{"formula": "hexagonal-diamond Ge", "sg": "P63/mmc, hexagonal", "observed": "Ge (Fd-3m): volume 22.63 Å³/atom (298 K, diffraction)", "xc": "PBEsol", "volume [Å³ per atom]": 23.1}
{"formula": "LiNb2AgO6", "sg": "R32, rhombohedral", "xc": "PBEsol", "volume [Å³ per atom]": 11.3}
{"formula": "A15 Nb3Ir", "observed": "volume 16.89 Å³/atom (diffraction)", "xc": "PBEsol", "volume [Å³ per atom]": 16.7}
{"formula": "BiGa2N3", "sg": "Imm2, orthorhombic", "xc": "PBE+D3", "volume [Å³ per atom]": 14.4}
{"formula": "NbVO5", "sg": "Cm, monoclinic", "xc": "WC", "volume [Å³ per atom]": 13.0}
{"formula": "ZnSiSb2", "sg": "P4/mmm, tetragonal", "xc": "PBEsol", "volume [Å³ per atom]": 20.9}
{"formula": "ZrGa", "sg": "Pnma, orthorhombic", "observed": "ZrGa (I41/amd): volume 19.20 Å³/atom (diffraction)", "xc": "PBEsol", "volume [Å³ per atom]": 18.8}
{"formula": "SrSmNiO4", "sg": "Cmcm, orthorhombic", "xc": "PBE+U", "volume [Å³ per atom]": 12.8}